DFT (r2SCAN) gives Zn_Ga in GaS (gallium(II) sulfide) (R-3m) (1/14 substitution) a calculated widest band gap in the vicinity of the Fermi level of 1.648 eV and a calculated gap between the highest occupied and lowest unoccupied levels of 0.000 eV. In experiments on GaS (3-layer polytype, R-3m), the band gap is 2.55 eV (film, room-temperature photoluminescence). hybrid DFT (HSE06) gives neutral V_Se (next to 1 Mo and 2 W) in W3MoS4Se4 (Pmm2) (24-atom simulation cell) (remark: doubtful: the step to a band edge, which was taken from another method's bands, may not hold here) a calculated widest band gap in the vicinity of the Fermi level of 1.135 eV and a calculated gap between the highest occupied and lowest unoccupied levels of 1.135 eV. DFT (PBE) predicts that neutral V_Rb in RbLuSe2 (R-3m) (28-atom simulation cell) has a calculated widest band gap in the vicinity of the Fermi level of 2.169 eV and a calculated gap between the highest occupied and lowest unoccupied levels of 0.000 eV. DFT (LDA) predicts that SrWO4 (strontium tungstate) (C2/c) has a calculated widest band gap in the vicinity of the Fermi level of 4.297 eV and a calculated gap between the highest occupied and lowest unoccupied levels of 4.297 eV.